Computed values

crystal & symmetry & case & theory & remark & average volume per atom [Å³ per atom] & expt. \\
\hline
Pt$_2$Ge & P6$_3$/mmc, No. 194 & - & PBEsol & - & 15 & - \\
VZrTi$_2$Si$_8$ & Amm2, No. 38 & - & r2SCAN & - & 15 & - \\
ordered Mg$_{0.5}$Zn$_{0.5}$O & C2/m, No. 12 & - & SevenNet-l3i5+D3(BJ) (machine-learned potential) & - & 10 & - \\
costibite (cobalt antimony sulfide) & - & at 5 GPa & PET-OMat-S (machine-learned potential) & - & 17 & CoSbS (Pmn21) at ambient pressure: volume = 17.15 Å³/atom (diffraction) \\
Ca$_7$Mn$_4$Ga$_{13}$ & Pm, No. 6 & - & PBE & - & 21 & - \\
epsilon-InSe & P-6m2 & -1.5% biaxial strain in the (0001) plane & PBE+D3(BJ) & - & 28 & - \\
TiCo$_2$Al & P4/mmm, No. 123 & - & r2SCAN & - & 12 & - \\
rock salt tantalum carbide & - & - & rSCAN & - & 11 & volume = 11.04 Å³/atom (diffraction) \\
ilmenite-type zinc metastannate & - & +1.5% biaxial strain in the (0001) plane & PBEsol & - & 12 & - \\
InHgO & P4/mmm, No. 123 & - & r2SCAN & - & 19 & - \\
Mg3CTe & Pm-3m & -0.8% biaxial strain in the (001) plane & PBEsol+D3(BJ) & - & 17 & - \\
CuAgAs2S2 & Pmn21, no. 31 & - & PBEsol & - & 21 & - \\
GeSSe & P3m1 & - & PBE+D3(BJ) & - & 21 & - \\
Cu$_4$OCl$_2$ & I4/mmm, No. 139 & at 9 GPa & GFN1-xTB (tight binding) & doubtful: it relaxed to a cell whose proportions differ from the given one's by over 8% & 14 & - \\
HfSn$_3$O$_8$ & R$\bar{3}$m, No. 166 & - & MACE-MPA-0 (machine-learned potential) & - & 11 & - \\
NiAs-type PtSb & P6$_3$/mmc, No. 194 & - & PBE & - & 21 & volume = 20.10 Å³/atom (diffraction) \\